Computed values

compound  space group  system  observed  functional  remark  result
In4PAs3  Pm  -  -  PBEsol  doubtful  elastic Debye temperature 229.9 K
Ti2CoNiSi2  Pmn21  neutral Si vacancy (next to 1 Co, 3 Ni and 5 Ti), 24-atom cell  -  PBE  doubtful: the average over energy may be far from the value at the Fermi level itself, and can even change the other way  density of states within about 0.4 eV of the Fermi level 0.832 states/eV per atom
AlGa5Se6  -  neutral Se-on-Ga antisite defect (site 3 of 3) in a sheet, 36-atom simulation cell, with respect to the elemental phases  -  PBE  -  formation energy 2.63 eV
Ge3SiO8  C2  Sb on the Ge site (site 2 of 2), sublattice concentration 1/6  -  PBEsol+D3(BJ)  doubtful: it includes the strain energy of another functional's geometry  substitution energy 2.47 eV
HfSnS4  P3m1  P on the S site (site 3 of 4), with 25% phosphorus  -  LDA (VWN)  doubtful  net spin moment of the cell 0.000 μB; largest spin moment on one atom 0.000 μB
SnSi5C6  P3m1  neutral Sn-on-Si antisite defect (site 1 of 5), 48-atom simulation cell, with respect to the elemental phases  -  PET-OMat-S (machine-learned potential)  -  formation energy 2.63 eV
LaYV2O8(100) surface  I-4m2  3.6 Å thick film  -  PET-MAD-S 1.6 (machine-learned potential)  -  surface energy 0.65 J/m2
CdIn2Se4(101) surface  I-42m  5.2 Å thick film  -  PBE+D3  doubtful: it includes the strain energy of another functional's geometry  surface energy 0.51 J/m2
TiTaNbC3  P3m1  -  -  LDA  -  lattice constant a 3.096 Å; lattice constant c 7.551 Å; density 9.478 g/cm³; mean distance to the nearest neighbour 2.176 Å; shortest distance between two atoms 2.154 Å
HfTiO4(010) surface  Pc  10.0 Å thick film  -  PBEsol  -  electron affinity 4.45 eV
Cd2InGa3O8  R-3m  N on the O site (next to 1 Cd and 3 Ga), sublattice concentration 1/16  -  LDA  -  net spin moment of the cell 1 μB; largest spin moment on one atom 0.658 μB
CdZn3S4  P3m1  Bi substituting for S (site 4 of 8), 12.5% Bi  -  r2SCAN  -  calculated gap between filled and empty levels 0.000 eV
rhombohedral Sb(0001) surface  R-3m  14.7 Å thick film  bulk Sb (amorphous): band gap = 0.1 eV  PW91  -  calculated band gap 0.00 eV
BiSb3Te6  Cm  neutral Te monovacancy (site 6 of 6), 30-atom simulation cell, with respect to the elemental phases  -  PET-OMAD-S+D3(BJ) (machine-learned potential)  -  formation energy 1.79 eV
ScGaN2(11-20) surface  P3m1  5.0 Å thick film  -  HSE06  -  electron affinity 2.46 eV
Au  I4/mmm  (100) surface, 11.9 Å film  Au (Fm-3m): mean surface energy = 1.41 J/m² (near melting point)  MACE-MPA-0 (machine-learned potential)  -  surface energy 0.98 J/m2
γ-Sn3N4  -  In on the Sn site (4-fold site), sublattice concentration 1/12  -  TPSS  -  largest spin moment on one atom 0.095 μB
Ga3Al4PAs6  Cm  -  -  PBE  -  calculated band gap 1.17 eV
α-Ta2C  -  neutral native Ta interstitial, periodic cell with 27 atoms  -  WC  -  density of states within about 0.4 eV of the Fermi level 0.330 states/eV per atom
InAlSb2  R3m  Sn on the Al site, 14.3% tin-substituted, +0.75% equibiaxial strain in (0001) ∥ cubic {111}  -  PBEsol  -  lattice constant a 4.518 Å; lattice constant c 22.06 Å; mean distance from the doped site to its 4 nearest neighbours 2.897 Å; change in volume per atom 0.854 %
ZrSnS2Se2  P2/m  As on the Se site, sublattice concentration 1/8  -  LDA  doubtful: it includes the strain energy of another functional's geometry  substitution energy 1.43 eV
MgZn3O4  Amm2  Al substituting for Zn (site 1 of 2), 1 in 12  -  AM05  doubtful: it includes the strain energy of another functional's geometry  substitution energy -2.25 eV
L10 NiCu(101) surface  -  8.0 Å thick film  -  LDA  -  surface energy 2.13 J/m2
Hf2Ti7(010) surface  Amm2  13.6 Å thick film  -  LDA  -  density of states within about 0.2 eV of the Fermi level 1.387 states/eV per atom
CdZn4Se5(100) surface  I-4m2  8.1 Å thick film  -  PBEsol  -  ionization potential 5.63 eV
CsCl-type RuSi  Pm-3m  (110) surface, 12.3 Å film  -  PBE  -  density of states within about 0.2 eV of the Fermi level 0.295 states/eV per atom
HfVGe  I4/mmm  -  -  PBE  -  calculated band gap 0.00 eV
PbZnSe2  R3m  sheet, 1 layer  -  HSE03  doubtful  ionization potential 6.40 eV
Ca2SeS  P4/mmm  -  -  PBEsol  -  density 3.338 g/cm³; mean distance to the nearest neighbour 2.875 Å; mean distance from S to its 6 nearest neighbours 2.875 Å; mean distance from Se to its 6 nearest neighbours 2.875 Å
BN  P-6m2  sheet, 5 layers  -  r2SCAN  -  ionization potential 6.01 eV
3R-MoTe2  -  two-dimensional (2D) nanosheet, 1-layer slab  MoTe2 (P63/mmc): electron affinity = 4.14 eV (film, 5.6 nm, UPS valence edge combined with the Tauc gap)  rVV10  -  electron affinity 3.99 eV
SnSSe  P3m1  neutral Se monovacancy (site 1 of 3), 36-atom simulation cell, with respect to the elemental phases  -  PET-OMAD-S+D3(BJ) (machine-learned potential)  -  formation energy 1.41 eV